Computed values

1. BCT-ZnO, (100) facet, film thickness 8.3 Å: HSE06@PBE calculated lowest direct bandgap 2.909 eV [experimental value: bulk ZnO (hexagonal, P63mc): band gap 3.35 eV]
2. tetragonal gamma-LiAlO2, (001) facet, film thickness 4.7 Å: PBE+D3 calculated lowest direct bandgap 3.539 eV
3. CuIn2PS2 (space group I-4m2), (100) surface, 8.0 Å film: HSE06 calculated lowest direct bandgap 0.907 eV
4. ZrO2 (space group Pca21), (100) surface, 10.6 Å film: PBE0@PBE calculated lowest direct bandgap 6.392 eV [experimental value: bulk ZrO2 (monoclinic, P21/c): smallest direct gap 5.3 eV (electron energy loss spectroscopy)]